DFT results

crystal, space group, case, method, remark, result, measured
(NO)(PF6), "P213, No. 198", -, HSE06 hybrid DFT, -, computed band gap 4.65 eV, -
(041)-oriented YPdSi2 surface, "Cmcm, No. 63", -, r²SCAN+rVV10, -, surface energy 1.45 J/m², -
Li3Zn2Sn4, "P63/mmc, No. 194", -, "r²SCAN, at 300 K with vibrations", -, volume at 300 K with vibrations by r2SCAN 22.06 Å³ per atom, "volume 21.82 Å³/atom (293 K, diffraction)"
Ti2PoO6, P-1, -, r²SCANh, without LO-TO splitting, highest zone-center phonon 829 cm⁻¹, -
Mg3BiN, "P63/mmc, No. 194", -, r2SCAN meta-GGA, -, bulk modulus 78 GPa, -
Hf4Ta5C6, Cm, -, r2SCAN meta-GGA, -, formation energy -0.86 eV per atom, -
Pd2Cu5Be5, "P4/mmm, No. 123", -, "r²SCAN, from the optical spectrum", -, plasma energy of the free electrons 7.43 eV, -
ZnIr2Se4, "Fd-3m, No. 227", temperature: 300, r²SCAN+rVV10, -, lattice thermal conductivity along c at 300 K by the Boltzmann equation in r2SCAN 18.90 W/(m K), -
hexagonal GaTe, "P63/mmc, No. 194", -, HSE06+D3, -, volume 28.8 Å³ per atom, GaTe (C2/m): volume 29.94 Å³/atom (diffraction)
YScZr2N4, "P4/mmm, No. 123", -, r2SCAN meta-GGA, -, volume 12.5 Å³ per atom, -
Fe4WO9, "P-1, No. 2", -, "r²SCAN+U, with HSE06's ε∞", -, "highest vibration at Γ, with the longitudinal shift 886 cm⁻¹; largest principal refractive index 2.49", -
HoYO2(O2), "Cm, No. 8", -, r2SCAN meta-GGA, -, density 6.92 g/cm³; energy above competing phases 1 meV/atom, -
orthorhombic CaTiO3, "Pnma, No. 62", -, r2SCAN meta-GGA, -, formation energy -3.45 eV per atom, "formation enthalpy -1658.5 kJ/mol (perovskite, 298 K)"
TiSnO3, P6322, -, r2SCAN meta-GGA, -, magnetic moment 0.00 μB per atom, -
GaSi4As, "P212121, No. 19", -, DD-RSH-CAM with spin-orbit coupling, -, computed excess of the least direct gap over the band gap by DD-RSH-CAM 0.31 eV, -
LiLuFeH6, "F-43m, No. 216", -, HSE06 hybrid DFT, -, computed least direct gap 4.09 eV, -